* cesium strontium chloride Cs2Sr3Cl8 [No. 12]: hybrid DFT (HSE06) calculated smallest direct band-gap energy Eg,dir 6.64 eV
* α-quartz silica, no spin: hybrid DFT (HSE06) calculated smallest direct band-gap energy Eg,dir 8.02 eV, ρ 2.56 g/cc; vs lab value: SiO2 (P42/mnm): optical gap 8.75 eV (single crystal, 290 K, optical absorption threshold); SiO2 (quartz, P3121): density 2.66 g/cm³ (specific gravity)
* BaSeF [No. 64]: HSEsol calculated smallest direct band-gap energy Eg,dir 2.58 eV, ρ 5.28 g/cc, E_hull (compound itself excluded from the hull) 12 meV/atom
* K3GdI3Br3 [R3]: hybrid DFT (HSE06) calculated smallest direct band-gap energy Eg,dir 4.67 eV